monoclinic ordered Hf₀.₅Ti₀.₅NbN₂ [#10], (001)-plane biaxial strain: +1.5% by DFT (PBE) → average volume per atom 11 Å³/atom
VMo2S3Se3 [P3m1] by LAK → electronic DOS in a window of about ±0.2 eV centered on the Fermi energy 0.120 states/eV per atom, spin polarization ratio near the Fermi energy -57.34 %, maximum atom-resolved spin moment 0.972 μ_B
monoclinic Na₂CuF₄ [#14], uniaxial strain ε = +1% along [010] by DFT (PBE) → lattice parameter a 3.357 Å, b-axis lattice constant 9.521 Å, lattice constant c 5.704 Å, calculated density 3.386 g/cm³, ⟨d_NN⟩ 2.052 Å, min. Na–1NN distance 2.317 Å [observed: Na2CuF4 (P21/c): a = 3.267 Å (single crystal, single-crystal X-ray diffraction, on the paper's own axes)]
tetragonal lanthanum carbide, uniaxial strain ε = +0.8% along [001] by r2SCAN meta-GGA → electronic DOS in a window of about ±0.2 eV centered on the Fermi energy 0.333 states/eV per atom, Fermi-surface average of v_F 7.445 10⁵ m/s, strain-induced change in total energy 1.140 meV/atom, tension-positive uniaxial stress 2.604 GPa
In3Se2S [Cm], +3% biaxial strain in the (001) plane by SevenNet-0+D3(BJ) (machine-learned potential) → average volume per atom 30 Å³/atom
NaCoCl3 [Cmcm], +1.6% biaxial strain in the (001) plane, other dimensions held by DFT (PBEsol) → maximum atom-resolved spin moment 2.473 μ_B
trigonal ordered GaTe₀.₂₅Se₀.₇₅ [#164], P3̄m1 chemical order, 17% hetero-pairs by r²SCAN+D3(BJ) → CBM effective mass 0.15 m_0
Hf2VRu3Si3 [Amm2] by SevenNet-0 (machine-learned potential) → incompressibility 199 GPa